Formula & Space group & System & Functional & Net magnetic moment [μB per atom] & experimental value \\
\hline
TiVO$_{4}$ & P2$_{1}$/c, no. 14 & - & revTPSS & 0.17 & - \\
GdRu$_{2}$Ge$_{2}$ & I4/mmm, no. 139 & +1% equibiaxial strain in (001), other strain components zero & PBEsol & 1.41 & unstrained GdRu2Ge2 (I4/mmm): saturation moment per atom = 1.4 μB (in a saturating field, 2 K, vibrating-sample magnetometry) \\
Ba$_{3}$SrCr$_{4}$O$_{12}$ & Pmmm, no. 47 & - & r2SCAN & 0.40 & - \\
Zr$_{3}$VN$_{4}$ & Pm$\bar{3}$m, no. 221 & - & PBEsol & 0.00 & - \\
Co$_{7}$Ge$_{2}$Si$_{2}$ & P3m1, no. 156 & - & AM05 & 0.12 & - \\
EuNi2GeSb & P4/nmm & - & PBE+U & 1.43 & - \\
CoFe & P4/mmm & on the lattice of CoPt & PBEsol & 2.22 & unstrained CoFe (CuZn type, Pm-3m): saturation moment per atom = 2.35 μB (0 K, ordered state) \\
Ni2ReSn & Fm-3m & - & PBE & 0.39 & - \\
HfFe$_{6}$Ge$_{6}$ & P6/mmm, no. 191 & - & PBE & 0.84 & - \\
PtPdNi$_{2}$ & C2/m, no. 12 & - & LAK & 0.60 & - \\
Ba3MgMnO6 & R-3c & - & PBE+U & 0.00 & - \\
CoPtNi & P3m1, no. 156 & - & r2SCAN+rVV10 & 0.99 & - \\